According to PET-MAD-S 1.6 (machine-learned potential), CdThF6 (cadmium thorium fluoride) (Fm-3m) has a bulk modulus of 69 GPa.
According to HSE06, HfTaIn4 (P4/mmm) (-2% biaxial strain in the (001) plane) has a mean atomic volume of 21.7 Å^3/atom.
At the PBEsol level, Pb2HgSn3Se6 (lead mercury tin selenide) (C2/m) (remark: doubtful: the gap is so narrow that the bands may be inverted) shows a conduction-band effective mass of 0.15 m0.
According to v2-sregTM, the Ta-W-Mo compound Ta2W2Mo (I4mm) (+3% uniaxial strain parallel to [100]) has a theoretical bandgap of 0.00 eV.
At the r²SCAN+D3(BJ)-ATM level, the Ta-Pd-In compound TaPdIn (Cmcm) shows a mean atomic volume of 17.5 Å^3/atom.
According to PBEsol+DMFT, Nb2CdCl6 (niobium cadmium chloride) (C2/m) has a largest persistent d-electron local moment in the paramagnet of 0.094 μ_B, a largest instantaneous d-shell magnetic moment of 1.614 μ_B and a quasiparticle mass enhancement of 1.099.
At the r2SCAN level, In5Ga2P7 (I-4m2) (remark: without LO-TO splitting) shows a top zone-centre optical mode of 355 cm-1.
According to r2SCAN, scheelite-type SrMoO4 (I41/a) has an a of 5.411 Å, a unit cell dimension c of 11.98 Å, a mass density of 4.686 g cm⁻³, an average nearest-neighbor distance of 1.909 Å and an average nearest-neighbor distance around Sr (CN = 8) of 2.598 Å. When SrMoO4 (I41/a) is measured, a = 5.396, c = 12.025 Å and the density is 4.662 g/cm³ (scheelite).
At the r2SCAN level, Al2InGaPSb3 (Amm2) shows an a of 4.315 Å, a cell length b of 8.634 Å, a unit cell dimension c of 12.17 Å, a mass density of 4.650 g cm⁻³ and an average nearest-neighbor distance of 2.583 Å.
At the HSEsol level, HfVI6 (hafnium vanadium iodide) (C2/m) ((0001) biaxial strain, ε = -0.75%) shows a total magnetic moment per atom of 0.00 μ_B/atom.
At the PBEsol level, Cu2Ag3 (C2/m) shows a ΔEf of 0.10 eV per atom.
According to HSE06, the Ba-Co-Ga compound Ba2CoGa (R3m) has a theoretical bandgap of 0.00 eV.
At the HSE06 level, CsBH4 (F-43m) shows a theoretical minimum vertical band gap of 6.942 eV.
At the r²SCAN+rVV10 level, B27 TiSi (remark: doubtful: it includes the strain energy of another functional's geometry) shows a ΔEf of -0.82 eV per atom. As measured, it has a formation enthalpy of -39.2 kcal/mol, or -0.85 eV/atom (orthorhombic).
At the optB86b-vdW level, the Ti-Hf-Nb-In compound Ti6HfNb2In3 (Cmmm) shows a theoretical bandgap of 0.00 eV.
According to PBEsol, the Au-Cu-Zn compound AuCuZn (P3m1) has a bulk modulus of 150 GPa.
According to LDA, ordered Cs0.5K0.5CaSb (P4mm) has a theoretical minimum vertical band gap of 1.334 eV.
At the r2SCAN level, Hf2TaNbGe2 (Immm) shows a maximum distance from Ta to its first-shell neighbors of 2.773 Å.
At the r2SCAN level, the Ag-Ni-Au compound Ag4NiAu (P4/mmm) shows a mass density of 11.81 g cm⁻³, an average nearest-neighbor distance of 2.756 Å, an a of 2.870 Å, a unit cell dimension c of 11.73 Å and an average distance from the Ag site to its 12 nearest neighbors of 2.851 Å.
According to rVV10, ordered PtBr2.5Cl0.5I (Cm) has a mean atomic volume of 28.2 Å^3/atom.
At the r²SCAN+D3(BJ) level, PdSnTe4 (palladium tin telluride) (C2/m) (fixed PdSnSe4 cell) shows an average DOS within approximately ±0.2 eV of the Fermi level of 0.449 states/eV per atom.
According to SevenNet-0+D3(BJ) (machine-learned potential), LuSbI6 (C2) has a bulk modulus of 12 GPa.
According to HSE06, RbHS (Cmcm) has a theoretical bandgap of 4.14 eV.
At the r2SCAN level, antiperovskite Sr3SnO (Pm-3m) ((001) biaxial strain, ε = -2.4%) shows a mean atomic volume of 26.3 Å^3/atom.
At the PET-MAD-S 1.6 (machine-learned potential) level, KHCl2 (R-3m) (remark: without LO-TO splitting) shows a top zone-centre optical mode of 858 cm-1.
According to PBEsol, the V-Mo compound V2Mo3 (R-3m) has a frequency of the lowest Γ-point optical mode (negative values denote imaginary frequencies) of 211.2 cm-1.
At the HSE06@PBE level, CaMg2Sb2 (calcium magnesium antimonide) (P-3m1) (biaxially strained by +3% in the (0001) plane, cell otherwise fixed) shows a theoretical bandgap of 1.16 eV.
According to r2SCAN, SnS2 (tin sulfide) (I-42d) has a ΔEf of -0.44 eV per atom. Experimentally, SnS2 (hexagonal, P-3m1) has a formation enthalpy of -153.6 kJ/mol (298.15 K).
At the revM11 level, P2Se (P21/m) shows a theoretical bandgap of 4.33 eV.
According to HSE06, the Sc-Pb compound Sc3Pb2 (R-3m) has a theoretical bandgap of 0.00 eV.
According to PBEsol, the Cr-Mn-Ru compound CrMn2Ru (Fm-3m) (remark: doubtful) has a Debye characteristic temperature from elastic data of 406.9 K.
At the PBEsol level, the V-Os compound VOs (Pm-3m) (remark: doubtful) shows an average DOS within approximately ±0.2 eV of the Fermi level of 1.337 states/eV per atom.